DFT results

With PBE+U, we obtain for Sr4Sc2Co2O9 (Fmmm) a lattice constant a of 8.114 Å, a lattice constant b of 8.297 Å and a lattice constant c of 15.47 Å. Calculations on YSc<sub>4</sub>N<sub>5</sub> (Immm) (-1.6% equibiaxial strain in (001)) with r²SCAN yield a lattice constant a of 3.189 Å, a lattice constant b of 4.534 Å, a lattice constant c of 16.37 Å, a density of 4.752 g/cm³, a mean distance to the nearest neighbour of 2.239 Å and a shortest distance from Sc to its first shell of neighbours of 2.225 Å. Calculations on TiS<sub>2</sub> (titanium disulphide) (I-42d) (P = 0.5 GPa) with PBEsol yield a lattice constant a of 5.313 Å, a lattice constant c of 9.957 Å, a density of 2.646 g/cm³, a mean distance to the nearest neighbour of 2.257 Å, a shortest distance from Ti to its first shell of neighbours of 2.257 Å and a longest distance from Ti to its first shell of neighbours of 2.257 Å. In the lab, TiS2 (P-3m1) at ambient pressure shows a density of 3.22 g/cm³ (293 K). Calculations on FeGa<sub>3</sub> (iron trigallide) (P4<sub>2</sub>/mnm) with PBE yield a lattice constant a of 6.266 Å, a lattice constant c of 6.566 Å, a density of 6.827 g/cm³, a mean distance to the nearest neighbour of 2.382 Å, a shortest distance from Ga to its first shell of neighbours of 2.366 Å and a longest distance from Ga to its first shell of neighbours of 2.499 Å. Measurements on FeGa3 (P42/mnm) find a = 6.26, c = 6.58 Å (diffraction). Calculations on orthorhombic calcium titanium trioxide (+1% strain applied along the [001] axis) with PBEsol yield a lattice constant a of 5.413 Å, a lattice constant b of 7.568 Å, a lattice constant c of 5.384 Å, a density of 4.094 g/cm³, a mean distance to the nearest neighbour of 2.026 Å and a shortest distance from Ca to its first shell of neighbours of 2.330 Å. Measurements on CaTiO3 (Pnma) find a = 5.444, b = 7.644, c = 5.367 Å (diffraction, on the paper's own axes). Measurements on unstrained CaTiO3 (Pnma) find a density of 4.1 g/cm³ (293 K). Calculations on HfTi3Ge2Si6 (P2) (at 3 GPa) with PBE yield a lattice constant a of 4.889 Å, a lattice constant b of 8.387 Å, a lattice constant c of 4.988 Å, a density of 5.919 g/cm³, a mean distance to the nearest neighbour of 2.580 Å and a shortest distance from Si to its first shell of neighbours of 2.560 Å. With PBE, we obtain for HfVFe<sub>4</sub> (P6<sub>3</sub>/mmc) a lattice constant a of 4.816 Å and a lattice constant c of 15.69 Å. Calculations on Ti2N2S (Cmc21) (at 4 GPa) with PBEsol yield a lattice constant a of 10.92 Å, a lattice constant b of 5.680 Å, a lattice constant c of 5.159 Å, a density of 3.234 g/cm³, a mean distance to the nearest neighbour of 1.953 Å and a shortest distance from N to its first shell of neighbours of 1.873 Å. With PBE, we obtain for L12-ordered Fe<sub>3</sub>Pt (P = 12 GPa) a lattice constant a of 3.662 Å, a density of 12.26 g/cm³, a mean distance to the nearest neighbour of 2.590 Å, a shortest distance from Fe to its first shell of neighbours of 2.590 Å, a longest distance from Fe to its first shell of neighbours of 2.590 Å and a change in volume of -5.525 %. In the lab, Fe3Pt (Cu3Au type (L1_2), Pm-3m) at ambient pressure shows a = 3.727 Å. Calculations on ordered SrBr<sub>1.5</sub>I<sub>0.5</sub> (P-6m2) with LDA yield a lattice constant a of 5.140 Å, a lattice constant c of 11.91 Å, a density of 3.303 g/cm³, a mean distance to the nearest neighbour of 2.936 Å, a shortest distance from Br to its first shell of neighbours of 2.865 Å and a longest distance from Br to its first shell of neighbours of 2.967 Å. With PBE, we obtain for Pr<sub>2</sub>MnGe<sub>2</sub> (P4/mbm) a lattice constant a of 7.252 Å and a lattice constant c of 4.541 Å. With PBEsol, we obtain for L10 CoPt (P4/mmm) a lattice constant a of 2.659 Å, a lattice constant c of 3.673 Å, a density of 16.24 g/cm³ and a mean distance to the nearest neighbour of 2.628 Å. When it is measured, a = 2.691, c = 3.684 Å (diffraction). When CoPt (phase not stated) is measured, the density is 15.74 g/cm³ (annealed, partially ordered). With PBEsol, we obtain for InGaZnO<sub>4</sub> (indium gallium zinc oxide) (R3m) (+1% equibiaxial strain in (0001)) a lattice constant a of 3.351 Å, a lattice constant c of 25.55 Å, a density of 6.295 g/cm³, a mean distance to the nearest neighbour of 1.989 Å, a shortest distance from O to its first shell of neighbours of 1.935 Å and a longest distance from O to its first shell of neighbours of 2.206 Å. Experimentally, InGaZnO4 (amorphous) has a density of 5.9 g/cm³ (film, X-ray reflectivity). With PBEsol, we obtain for Sn2GePb5 (P3m1) (-0.75% uniaxial strain along [0001]) a lattice constant a of 4.717 Å, a lattice constant c of 30.71 Å, a density of 7.554 g/cm³, a mean distance to the nearest neighbour of 2.845 Å, a shortest distance from Ge to its first shell of neighbours of 2.747 Å and a longest distance from Ge to its first shell of neighbours of 2.811 Å. With PBEsol, we obtain for ordered Ga<sub>0.5</sub>Sc<sub>0.5</sub>N (P-6m2) a lattice constant a of 3.538 Å, a lattice constant c of 4.479 Å, a density of 4.879 g/cm³, a mean distance to the nearest neighbour of 2.043 Å and a shortest distance from Ga to another atom of 2.043 Å. With PBE+D3(BJ), we obtain for Ba<sub>2</sub>AuGaF<sub>8</sub> (P4mm) a lattice constant a of 4.189 Å, a lattice constant c of 11.25 Å, a density of 5.833 g/cm³ and a mean distance to the nearest neighbour of 2.275 Å. Calculations on ZrN (P63/mmc) (-1.5% biaxial strain in the (0001) plane) with PBE yield a lattice constant a of 3.146 Å, a lattice constant c of 5.536 Å, a density of 7.365 g/cm³, a mean distance to the nearest neighbour of 2.284 Å, a shortest distance from N to its first shell of neighbours of 2.284 Å and a longest distance from N to its first shell of neighbours of 2.284 Å. Experiment gives unstrained ZrN (cubic, Fm-3m) a density of 7.32 g/cm³ (293 K). Calculations on ordered Sn<sub>0.25</sub>Ge<sub>0.5</sub>Si<sub>0.25</sub>O<sub>2</sub> (Pmmm) with PBE yield a lattice constant a of 2.945 Å, a lattice constant b of 6.338 Å, a lattice constant c of 6.456 Å, a density of 5.789 g/cm³ and a mean distance to the nearest neighbour of 1.879 Å. Calculations on ordered WGe<sub>0.5</sub>Si<sub>1.5</sub> (Cm) with PBE yield a lattice constant a of 8.612 Å, a lattice constant b of 3.259 Å, a lattice constant c of 6.525 Å, a density of 10.28 g/cm³, a mean distance to the nearest neighbour of 2.622 Å and a β of the conventional cell of 112.2 °. With PBEsol, we obtain for Sc2ZrAs2Se2 (Pmmm) (+4.5% biaxial strain in the (010) plane) a lattice constant a of 5.576 Å, a lattice constant b of 5.294 Å, a lattice constant c of 5.607 Å, a density of 4.906 g/cm³, a mean distance to the nearest neighbour of 2.667 Å and a shortest distance from Se to its first shell of neighbours of 2.647 Å. Calculations on Li3FeN2 (Ibam) (at 8 GPa) with PBEsol yield a lattice constant a of 4.641 Å, a lattice constant b of 9.175 Å, a lattice constant c of 4.541 Å, a density of 3.595 g/cm³, a mean distance to the nearest neighbour of 1.944 Å and a shortest distance from N to its first shell of neighbours of 1.868 Å. In experiments on Li3FeN2 (Ibam), a = 4.872, b = 9.677, c = 4.792 Å (powder, X-ray diffraction, on the paper's own axes). With PBE, we obtain for zinc-blende gallium mononitride (F-43m) a lattice constant a of 4.549 Å, a density of 5.910 g/cm³, a mean distance to the nearest neighbour of 1.970 Å, a shortest distance from N to its first shell of neighbours of 1.970 Å and a longest distance from N to its first shell of neighbours of 1.970 Å. Experiment gives it a = 4.52 Å (β) and a density of 6.08 g/cm³ (zincblende). Calculations on LaYO3 (C2/m) (-1% biaxial strain in the (001) plane) with r²SCAN yield a lattice constant a of 13.44 Å, a lattice constant b of 3.797 Å, a lattice constant c of 6.581 Å, a density of 6.179 g/cm³, a mean distance to the nearest neighbour of 2.295 Å and a shortest distance from O to its first shell of neighbours of 2.166 Å. Calculations on Ba<sub>2</sub>TiSnO<sub>6</sub> (Pmm2) (+1% strain applied along the [001] axis) with PBE yield a lattice constant a of 4.093 Å, a lattice constant b of 8.134 Å, a lattice constant c of 4.221 Å, a density of 6.348 g/cm³, a mean distance to the nearest neighbour of 2.153 Å and a shortest distance from O to its first shell of neighbours of 1.819 Å. With PBEsol, we obtain for CdHgSeTe (R3m) (-1% uniaxial strain along [0001]) a lattice constant a of 4.486 Å, a lattice constant c of 21.62 Å, a density of 6.869 g/cm³, a mean distance to the nearest neighbour of 2.682 Å, a shortest distance from Se to its first shell of neighbours of 2.624 Å and a longest distance from Se to its first shell of neighbours of 2.705 Å. Calculations on In<sub>2</sub>AlN<sub>3</sub> (P6<sub>3</sub>mc) with PBEsol yield a lattice constant a of 3.385 Å, a lattice constant c of 16.65 Å, a density of 6.005 g/cm³ and a mean distance to the nearest neighbour of 2.017 Å. Calculations on MgZnTe2 (P3m1) (+1% biaxial strain in the (0001) plane) with PBE yield a lattice constant a of 4.518 Å, a lattice constant c of 7.338 Å, a density of 4.415 g/cm³, a mean distance to the nearest neighbour of 2.725 Å, a shortest distance from Zn to its first shell of neighbours of 2.686 Å and a longest distance from Zn to its first shell of neighbours of 2.740 Å. With PBE+D3(BJ), we obtain for ordered Ti<sub>0.5</sub>Zr<sub>0.5</sub>S<sub>2</sub> (P3m1) (-1.5% strain applied along the [11-20] axis) a lattice constant a of 3.509 Å, a lattice constant c of 11.46 Å, a density of 3.666 g/cm³, a mean distance to the nearest neighbour of 2.479 Å, a shortest distance from Ti to its first shell of neighbours of 2.428 Å and a longest distance from Ti to its first shell of neighbours of 2.455 Å. Calculations on SbGaS<sub>2</sub>Te (Imm2) (P = 2 GPa) with r²SCAN yield a lattice constant a of 7.057 Å, a lattice constant b of 8.884 Å, a lattice constant c of 9.049 Å, a density of 4.486 g/cm³, a mean distance to the nearest neighbour of 2.434 Å and a shortest distance from Sb to its first shell of neighbours of 2.518 Å. Calculations on Ba2SrSi6N2O12 (P3) (at 12 GPa) with r²SCAN yield a lattice constant a of 7.279 Å, a lattice constant c of 5.974 Å, a density of 4.548 g/cm³, a mean distance to the nearest neighbour of 1.739 Å, a shortest distance from Si to its first shell of neighbours of 1.568 Å and a longest distance from Si to its first shell of neighbours of 1.708 Å. With r²SCAN, we obtain for MgAl<sub>2</sub>CGe (P3m1) a lattice constant a of 3.748 Å, a lattice constant c of 6.296 Å, a density of 3.531 g/cm³, a mean distance to the nearest neighbour of 2.276 Å, a shortest distance from C to its first shell of neighbours of 2.062 Å and a longest distance from C to its first shell of neighbours of 2.189 Å. With PBE+U, we obtain for Mg<sub>3</sub>CoCr<sub>8</sub>O<sub>16</sub> (Cm) a lattice constant a of 10.35 Å, a lattice constant b of 6.002 Å, a lattice constant c of 10.35 Å and a β of the conventional cell of 109.1 °.